{"formula": "Hf₃Re", "sg": "Immm", "xc": "GGA-PBEsol", "density [g/cm³]": 15.44, "states at Fermi level [per eV per atom]": 0.78}
{"formula": "Li₄Zn₃Si", "sg": "P6̄m2", "xc": "r2SCAN+rVV10", "net magnetic moment [μB/atom]": 0.0}
{"formula": "orthorhombic silicon(IV) selenide", "xc": "HSE06", "calculated least direct gap [eV]": 2.93}
{"formula": "CaCuF₄", "sg": "I4/mcm", "xc": "r2SCAN+rVV10", "net magnetic moment [μB/atom]": 0.0}
{"formula": "Tl₃LaCu₂Se₄", "sg": "C2/m", "xc": "r2SCAN+rVV10", "formation energy [eV/atom]": -0.8}
{"formula": "LuCuCd2Se4", "sg": "R3m", "xc": "strained cells' stresses (r2SCAN+rVV10)", "longitudinal modulus, as AMSET was given it [GPa]": 86}
{"formula": "tetradymite-type Hf₂PTe₂", "xc": "GGA-PBEsol", "phonon-limited resistivity at 300 K [μΩ cm]": 35}
{"formula": "MgMoPt", "sg": "F4̄3m", "xc": "GGA-PBE", "net magnetic moment [μB/atom]": 0.0}
{"formula": "La₂WO₆", "sg": "P2/c", "xc": "r²SCAN", "static dielectric constant": 24}
{"formula": "CaMgTi₂O₆", "sg": "R3", "xc": "r²SCAN", "density [g/cm³]": 3.84, "energy above competing phases [meV/atom]": 33, "cohesive energy [eV/atom]": 6.33}
{"formula": "ScO(OH)", "sg": "R3m", "xc": "r²SCAN", "depth of the polar well [meV per atom]": 31.9, "barrier to reversing the polarisation [meV per atom]": 31.9}
{"formula": "Rb₂Pb₄O₇", "sg": "P1̄", "xc": "r²SCAN", "density [g/cm³]": 7.40, "energy above competing phases [meV/atom]": -7, "cohesive energy [eV/atom]": 3.78}
{"formula": "CsGa2SnGe3Te2", "sg": "Amm2", "xc": "r²SCAN", "spin polarisation of the current, negative for the minority spin [%]": 0.0, "lowest plasma frequency of any direction [eV]": 0.51, "highest plasma frequency of any direction [eV]": 3.29, "resistivity times mean free path [10⁻¹⁶ Ω m²]": 57.2, "resistivity times mean free path, along the best axis [10⁻¹⁶ Ω m²]": 26.6, "root-mean-square Fermi velocity [10⁵ m/s]": 5.29}
{"formula": "orthorhombic diantimony triselenide", "sg": "Pnma", "xc": "r2SCAN+rVV10", "mean mass of the heavier carrier [mₑ]": 0.91}
{"formula": "KBeAs", "sg": "P6₃/mmc", "xc": "r²SCAN", "calculated Kane energy of the transition across the least direct gap [eV]": 1.11}
{"formula": "K₃MgIrH₆", "sg": "P312", "xc": "r²SCAN", "volume [Å³/atom]": 25}
{"formula": "LiI₃", "sg": "P4₂/m", "xc": "HSE06", "calculated band gap [eV]": 2.1}
{"formula": "MoSBr", "sg": "F-43m", "xc": "HSE06", "calculated least direct gap [eV]": 1.81}
{"formula": "PdAu₂O₄", "sg": "P4/m", "xc": "r²SCAN", "volume [Å³/atom]": 16}
{"formula": "Co₈S₉Cl₆₀", "sg": "P2", "xc": "time-dependent r2SCAN", "main peak of electron energy loss by TDDFT [eV]": 23.5}
{"formula": "α-copper(I) gallium oxide", "xc": "r2SCAN, of the electrons alone", "refractive index": 2.339, "birefringence": 0.308}
{"formula": "Li8Ta2O5F4", "sg": "P2/m", "xc": "r2SCAN+rVV10 with independent particles and HSE06's gap, at 589 nm", "birefringence at 589 nm, if that lies below the direct gap": 0.639, "refractive index at 589 nm, if that lies below the direct gap": 2.23}
{"formula": "PtGaGe", "sg": "Pnma", "case": "wavelength: 633, thickness: 10", "xc": "GGA-PBEsol", "chroma C*": 3, "share of sunlight that a flat surface absorbs [%]": 33, "transmittance of daylight through a film 10 nm thick [%]": 26, "width of the hyperbolic range of photon energy [eV]": 0.00, "contrast of the reflectance between polarisations at 633 nm [points]": 3}
{"formula": "AcHfO₃", "sg": "Pm3̄m", "xc": "r²SCAN", "formation energy [eV/atom]": -3.4}
{"formula": "zinc-blende cadmium(II) selenide", "xc": "r2SCAN+rVV10, at 300 K with vibrations", "volume at 300 K with vibrations by r2SCAN [Å³ per atom]": 28.50, "observed": "CdSe (P63mc): volume = 28.05 Å³/atom (diffraction)"}
{"formula": "Zr₃Te₂", "sg": "I4/mmm", "xc": "r2SCAN+rVV10, from the optical spectrum", "plasma energy of the free electrons [eV]": 2.97}
{"formula": "KF₅", "sg": "Fmm2", "xc": "vdW-DF3-opt2", "formation energy [eV/atom]": -1.1}
{"formula": "ScZrSi3", "sg": "Pmmn", "xc": "r2SCAN, from the optical spectrum", "plasma energy of the free electrons [eV]": 3.22}
{"formula": "Na2LiAlF6", "sg": "Fm-3m", "xc": "r2SCAN+rVV10", "lowest optical vibration at Γ [cm⁻¹]": -119, "highest vibration at Γ, with the longitudinal shift [cm⁻¹]": 731}
{"formula": "Dy₃GaS₆", "sg": "Cmc2₁", "xc": "HSE06", "remark": "4f levels left out", "calculated band gap [eV]": 3.0, "observed": "band gap = 2.8 eV (powder, optical absorption edge)"}
{"formula": "RbLuO₂", "sg": "R3̄m", "xc": "r²SCAN", "mean electron effective mass [m_e]": 0.56}
{"formula": "Ac2HfO5", "sg": "Pnma", "xc": "r²SCAN", "formation energy [eV/atom]": -3.7}